Calculated properties

## PuCoGeH2 [Cmcm]
DFT (r2SCAN) results
atomic volume: 12 A^3/atom

## SrGeBi [Cmcm, #63]
r2SCAN+rVV10 results
atomic volume: 30 A^3/atom

## TlCo2Br6 [C2/c, #15]
r2SCAN+U+rVV10 results
atomic volume: 31 A^3/atom

## C13H23N3O3 [P1, #1]
r2SCAN+rVV10 results
atomic volume: 8 A^3/atom
experiment: volume = 8.89 Å³/atom (293 K, diffraction)

## Ti3RhGa2 [P4/mmm]
DFT (r2SCAN) results
atomic volume: 15 A^3/atom

## C7H6MnN4O2 [P21/c, #14]
r2SCAN+rVV10 results
atomic volume: 10 A^3/atom

## ScIrSi [P-62m, #189]
DFT (r2SCAN) results
atomic volume: 16 A^3/atom

## BiNi2Te3 [C2/m]
r2SCAN+rVV10 results
atomic volume: 23 A^3/atom